First-principles data

- KCo2P2 (space group I4/mmm): r²SCAN calculated band gap 0.00 eV
- cadmium selenate (space group Pmn2₁, #31): HSE calculated band gap 4.23 eV
- Ga3VO7 (space group R3m): HSE calculated band gap 5.00 eV
- sodium beryllium arsenide (NaBeAs) (space group P6₃/mmc, #194): HSE calculated band gap 1.99 eV
- chalcopyrite magnesium silicon arsenide: HSE calculated band gap 1.78 eV; vs measured: optical gap 1.83 eV (at an unstated temperature)
- AgCuCdGeSe₄ (space group I-4, #82): r²SCAN calculated band gap 0.12 eV
- MnCo3Ge2 (space group P-3m1), no spin: r²SCAN calculated band gap 0.00 eV
- intermetallic Mg₃Ag₆Zn (space group P4mm, #99): r²SCAN calculated band gap 0.00 eV
- alpha-gallium phosphate (space group P3₁21, #152): DD-r2SCANH with spin-orbit coupling calculated band gap 9.16 eV; vs measured: band gap 7.1 eV
- Sr₂CaTeO₆ (space group P2₁/c, #14): DD-r2SCANH with spin-orbit coupling calculated band gap 6.96 eV; vs measured: band gap 3.75 eV (monoclinic double perovskite, ceramic, UV-vis diffuse reflectance)
- LiSiBO₄ (space group I-4, #82): GW (G0W0 from r2SCAN) calculated band gap 10.27 eV
- 1T-hafnium diselenide: HSE calculated band gap 1.04 eV; vs measured: band gap 1.31 eV (20 K, transmittance and thermoreflectance)
- Zr₃GeO₈ (space group I-42m, #121): an optimally tuned hybrid with spin-orbit coupling calculated band gap 6.26 eV
- praseodymium zirconium antimonide (Pr₃ZrSb₅) (space group P6₃/mcm, #193): r²SCAN (remark: 4f levels left out) calculated band gap 0.00 eV
- AgGaO2 (space group Pna21): DD-r2SCANH with spin-orbit coupling calculated band gap 2.43 eV; vs measured: band gap 2.1 eV (β)
- Sb₄Te₃Se₃ (space group P2₁/m, #11): r2SCAN+rVV10 calculated band gap 0.60 eV; vs measured: Sb2Se1.5Te1.5 (alloy): optical gap 0.09 eV (optical properties)
- RbThF5 (space group P21/c): HSE calculated band gap 9.18 eV
- ferroelectric strontium bismuth niobate: HSEsol calculated band gap 3.56 eV; vs measured: band gap 3.43 eV (orthorhombic)
- ZnInAsSe (space group R3m, #160): DD-RSH-CAM with spin-orbit coupling calculated band gap 1.10 eV
- CaPt2Au4 (space group I4/mmm): r²SCAN calculated band gap 0.00 eV
- lithium copper indium selenide (LiCuIn₂Se₄) (space group I-4, #82): r²SCAN calculated band gap 0.82 eV; vs measured: LiCuIn2Se4 (alloy, I-42d): band gap 1.5 eV
- LaGaTe2 (space group P21/m): G0W0 with spin-orbit coupling calculated band gap 1.61 eV
- gadolinium copper oxide (Gd₃CuO₆) (space group P-1, #2): r2SCANh calculated band gap 1.90 eV
- intermetallic LuCu₂ (space group I4/mmm, #139): r²SCAN calculated band gap 0.00 eV; vs measured: LuCu2 (Imma): band gap 0 eV (a metal, no gap)